[DFT-HSE06] In₂GeS (I4̄2d, tetragonal): average volume per atom = 27.9 A^3/atom
[r2SCAN+U] Ti₃NiZnMgO₉ (P3, trigonal): formation energy per atom = -2.80 eV per atom
[DFT-r2SCAN] Nb₃AlN₄ (Pm3̄m, cubic): mass density = 7.22 g cm⁻³, E_hull (compound itself excluded from the hull) = 458 meV per atom, cohesive energy (E_coh) = 6.21 eV per atom, total density of states (TDOS) at EF = 0.50 per eV per atom
[r2SCAN+rVV10] HgRh₂Th₂(201) (P4/mbm, tetragonal): specific surface energy = 1.38 J/m²
[DFT-r2SCAN] Bi₂La₄O (I4/mmm, tetragonal): total magnetic moment per atom = 0.00 μB per atom
[phonons alone in PBEsol, at 300 K] rocksalt ScS: electronic mean free path ℓ at T = 300 K = 3.5 nm
[DFT-r2SCAN] ZrHf₃BN₃ (Pm3̄m, cubic): Ep,mid/Ep,max of the three principal plasma energies = 1, solar absorptance of a flat surface = 39 %, visible light transmittance of a film 10 nm thick = 45 %, quasi-static Q_LSPR (−ε1/ε2) at 633 nm = 0.38, reflectance R at λ = 633 nm = 54 %, variation of reflectance R with polarisation at 633 nm = 0 points
[DFT-r2SCAN] Ca₂BN (C2/m, monoclinic): average volume per atom = 19.8 A^3/atom
[r2SCAN+rVV10] HgNa₂I₄ (I4̄2m, tetragonal): average volume per atom = 40.1 A^3/atom
[r2SCAN fit to orders, Monte Carlo] SnCrCuS₄ (Imma, orthorhombic), transition: Néel: Néel temperature TN from a fit to the energies of magnetic orderings = 91 K
[Boltzmann equation in r2SCAN] Hg₂PbO₄ (C2/m, monoclinic): relative coherence contribution to the lattice thermal conductivity at 300 K (BTE, r2SCAN) = 2.05 %, κL,max/κL,min (r2SCAN, 300 K) = 2.95, lowest directional κL at 300 K (r2SCAN) = 3.52 W/(m K), r2SCAN average phonon linewidth-to-frequency ratio at 300 K = 2.3 %, average κL at 300 K (BTE, r2SCAN) = 6.56 W/(m K)
[r2SCAN+U] Fe₂Ac₃O₉ (P3̄m1, trigonal): largest site-resolved magnetic moment = 3.09 Bohr magnetons, magnetic polarization J = 0.45 T, unsigned degree of spin polarisation at EF = 100 %, E(lowest non-FM order) − E(FM) = 10 meV per magnetic atom
[DFT-r2SCAN] HgCa₃O₄ (Pmmn, orthorhombic): modulus of elasticity in shear = 27 GPa, Young's modulus (Y) = 74 GPa
[r2SCAN, from the optical spectrum] La4IrSe3 (Cmmm): ωp,intra = 2.39 eV
[r2SCAN+rVV10] Hg₂AgBS₄ (Pmn2₁, orthorhombic): bulk elastic modulus = 71 GPa
[r2SCANh] W₂CaO₆ (Pnma, orthorhombic): average volume per atom = 12.4 A^3/atom
[DFT-HSE06] PbZn₂SiP₄ (I4̄, tetragonal): phonon thermal conductivity in the direction of highest conductivity at 300 K from HSE06 Boltzmann transport calculations = 19.66 W/(m K)
[DFT-r2SCAN] Tl2GeS3 (P-1): calculated direct gap Eg^dir = 2.19 eV
[DFT-r2SCAN] TaTi₂C₃ (P3̄m1, trigonal): Ep,mid/Ep,max of the three principal plasma energies = 0.95, solar absorptance of a flat surface = 50 %, visible light transmittance of a film 10 nm thick = 35 %, quasi-static Q_LSPR (−ε1/ε2) at 633 nm = 0.00, reflectance R at λ = 633 nm = 35 %, variation of reflectance R with polarisation at 633 nm = 2 points
[DFT-r2SCAN] Pu2ZnGa3 (P6/mmm): total magnetic moment per atom = 1.95 μB per atom
[r2SCAN+U] Cr₂O₇P (P2₁, monoclinic): mass density = 3.02 g cm⁻³, E_hull (compound itself excluded from the hull) = 32 meV per atom
[Meep, on r2SCAN+D4 with the gap of HSE06] Sb₂Si₂Te₅ (P3̄m1, trigonal): WGP extinction ratio at 193 nm = 13.9 dB, wire-grid transmittance T at λ = 193 nm = 25 %
[DFT-HSE06] SnBaK₂Te₄ (I4̄2m, tetragonal): calculated band gap = 1.72 eV
[DFT-r2SCAN] AlCd₄Y₅(112) (P4/mmm, tetragonal): electron work function = 3.37 eV
[DFT-r2SCAN] Cd₃Ni₂La₂(111) (Cmmm, orthorhombic), spin-restricted: specific surface energy = 0.70 J/m²
[DFT-r2SCAN] CdLuCsTe₃ (Cmcm, orthorhombic): average volume per atom = 37.5 A^3/atom; vs experiment: volume = 36.40 Å³/atom (293 K, diffraction)
[DFT-r2SCAN] RuCoSc (Cmcm, orthorhombic): mass density = 7.55 g cm⁻³, E_hull (compound itself excluded from the hull) = 39 meV per atom, cohesive energy (E_coh) = 5.35 eV per atom, total density of states (TDOS) at EF = 0.82 per eV per atom
[DFT-HSE06] rocksalt GaN: highest Γ-point phonon frequency without LO–TO splitting (HSE06) = 257 1/cm, HSE06 IIR of the most intense line = 3180 km/mol per formula unit, HSE06 total integrated infrared absorption intensity per unit volume = 170.61 km/mol per Å³, strongest IR line intensity normalized to the sum of all IR intensities, calculated with HSE06 = 100 %, frequency ω of the mode with the highest IR intensity at the HSE06 level = 257 1/cm; vs experiment: GaN (F-43m): highest zone-centre phonon = 552 cm⁻¹
[r2SCAN+U with the gap of HSE06, with independent particles] NiMg₃O₄ (Pm3̄m, cubic): Im(ñ) of the film at 193 nm = 0.47, 193 nm refractive index (RI) of the film = 1.70
[DFT-r2SCAN] WTiB₂(113) (Amm2, orthorhombic): specific surface energy = 3.69 J/m²
[DFT-r2SCAN] NbLi₃S₄ (P4̄3m, cubic): total magnetic moment per atom = 0.00 μB per atom
[DFT-r2SCAN] CuY₃O₆ (P1̄, triclinic), element: O, hole: whole: first peak position above the first inflection point = 0.4 eV